Simulation summary

orthorhombic Ca3Ga2Ge (Cmcm)
functional: r2SCAN+rVV10
formation energy: -0.64 eV/atom

monoclinic KClO3 (P21/m)
functional: vdW-DF3-opt2
formation energy: -0.87 eV/atom
experimental value: formation enthalpy -397.7 kJ/mol (298.15 K, National Bureau of Standards evaluation of thermochemical measurements)

RbCl3 (Pnma)
functional: r2SCAN+rVV10
formation energy: -1.30 eV/atom

MoRe3Al2B4 (Amm2)
functional: HSE06
formation energy: -0.42 eV/atom

cubic La3CdN (Pm-3m)
functional: r2SCAN+rVV10
formation energy: -0.85 eV/atom

orthorhombic CuBe2BS4 (Pmn21)
functional: HSE06
formation energy: -0.83 eV/atom

hexagonal CaPt2Si (P6222)
functional: r2SCAN
formation energy: -1.07 eV/atom

rhombohedral Li4MgSb2 (R3m)
functional: r2SCAN
formation energy: -0.72 eV/atom